Computed values

monoclinic PdBa₂PH (P2₁/m) was studied in r2SCAN+rVV10, where its conduction-band density-of-states effective mass equals 1.1 mₑ, its effective conduction band density of states (300 K) equals 2.8e+19 cm⁻³, its splitting between the lowest and second-lowest conduction bands equals 0.26 eV, its hole effective mass mp* equals 0.41 mₑ, its mdh* equals 0.80 mₑ and its Nv at 300 K equals 1.8e+19 cm⁻³.
Within HSE, tetragonal GaCuSr₂O₃S (P4/nmm) is found to have a calculated direct band gap of 2.06 eV and a calculated band-gap energy (incl. SOC) of 2.05 eV. Measurements on GaCuSr2O3S (P4/nmm) find a band gap of 2.43 eV (powder, diffuse reflectance).